* PdAgZnAl in P-43m, #215: DFT (PBEsol) enthalpy of formation -0.42 eV/atom
* antifluorite Rb2O in Fm-3m: HSE06 hybrid DFT V/N 25.9 Å^3/atom [observed: volume = 25.52 Å³/atom (diffraction)]